[GGA-PBE] CO2 in Ima2, #46: direction-averaged hole mass mh (harmonic mean) = 2.847 mₑ
[GGA-PBEsol] SnCu3Ni3Li in Amm2, #38: N(E) within ~0.2 eV of EF = 0.490 states/eV per atom
[LDA] wurtzite SiGe, uniaxially strained by +2.4% along [11-20] (remark: without LO-TO splitting): highest-frequency Γ mode without LO–TO splitting = 409 1/cm; vs experimental value: Si0.5Ge0.5 (diamond-type random alloy, Fd-3m): highest zone-centre phonon = 490 cm⁻¹ (film, 300 K, Raman scattering)
[GGA-PBE] Nb2SrPbO6 in P4/mmm, #123: E_form = -2.44 eV per atom
[LDA] Sb4Te3Se3 in Cm, #8, (001)-plane biaxial strain: -2.25%: theoretical electronic band gap = 0.00 eV; vs experimental value: unstrained Sb2Se1.5Te1.5 (alloy): optical gap = 0.09 eV (optical properties)
[r²SCAN] HfTiZr2O8 in I-42m: electron effective mass m* = 2.94 mₑ
[HSE] CrSiTe3, atomically thin sheet, under an in-plane biaxial strain of +3%: total magnetic moment per atom = 0.60 μ_B/atom
[RPBE] WMoSe3Te, sheet, -0.75% uniaxial strain in its plane, at right angles to a shortest lattice vector: electron effective mass m* = 0.50 mₑ
[r²SCAN] In2B2SbP3 in Fmm2, #42: N(E) within ~0.2 eV of EF = 0.395 states/eV per atom
[WC] V3TiO8 in Cm, #8: N(E) within ~0.4 eV of EF = 0.403 states/eV per atom, spin polarisation in the vicinity of the Fermi level = 88.29 %, highest spin moment of any atom = 1.101 μ_B
[PET-OMat-S (machine-learned potential)] SnO2 in P6222, #180: volume = 23.1 Å³/atom; vs experimental value: SnO2 (P42/mnm): volume = 11.92 Å³/atom (diffraction)
[HSE06@PBE] LiInO2 in I41/amd, +1% uniaxial strain along [001]: theoretical electronic band gap = 3.29 eV; vs experimental value: LiInO2 (I41/amd): optical gap = 4.0 eV (from a Tauc plot, at an unstated temperature, by diffuse reflectance, on a powder)
[PET-MAD-S 1.6 (machine-learned potential)] AlGaSc2N4 in I4/mmm, #139: volume = 10.2 Å³/atom
[PET-OMAD-S (machine-learned potential)] PbGaIn10 in C2, #5: volume = 25.5 Å³/atom
[GW (G₀W₀@PBE)] YLaSe3 in P3m1, #156, cell parameters taken from LaYS3: theoretical minimum direct band gap = 1.959 eV
[revPBE] tetragonal BaFe2As2 in I4/mmm, -1.5% biaxial strain in the (001) plane (remark: doubtful): theoretical electronic band gap = 0.00 eV; vs experimental value: unstrained BaFe2As2 (phase not stated): band gap = 0 eV (a metal, no gap)